Simulation summary

| crystal | symmetry | functional | result | experiment |
|---|---|---|---|---|
| Na3 Pa1 Te4 | I4̄3m | r2SCAN, of the electrons alone, at long wavelengths | Δn 0.000; n 3.369 | - |
| Fe1 O3 Ti1 | P1̄ | r2SCAN+U | formation enthalpy -2.59 eV per atom | Fe1 O3 Ti1 (ilmenite, R-3): formation enthalpy -1231.9 kJ/mol (298 K, internally consistent dataset, optimised value) |
| Cu2 Ga2 Se1 Te3 | C2 | the Wannier-Mott model (on r2SCAN's masses and permittivity) | Wannier-Mott exciton radius 112.5 angstrom; excitonic binding energy E_B from the Mott–Wannier model 0.006 eV | - |
| Bi5 La3 Mn1 | P6₃/mcm | r2SCAN+rVV10 | maximum local moment m_max 4.17 μ_B; J_s 0.17 T; abs(P(E_F)) 28 %; FM stabilisation energy against the most favourable competing order 42 meV per magnetic atom | - |
| BaGeF6 | R-3m | r2SCAN | optical dielectric constant 2.25; frequency of the lowest-lying optic mode at the zone centre -24 cm-1; highest optical phonon frequency for q → 0 including the nonanalytic term 648 cm-1 | - |
| B1 Br1 O3 Pb2 | P321 | HSE06 | computed min. direct gap 4.38 eV | band gap 3.33 eV (UV absorption edge) |
| pyrite-type MgSe2 | Pa-3 | GW (G₀W₀@r2SCAN) | computed bandgap 3.25 eV | - |
| Ag2 Al1 B1 S4 | P222₁ | r2SCAN | magnetic moment 0.00 μB per atom | - |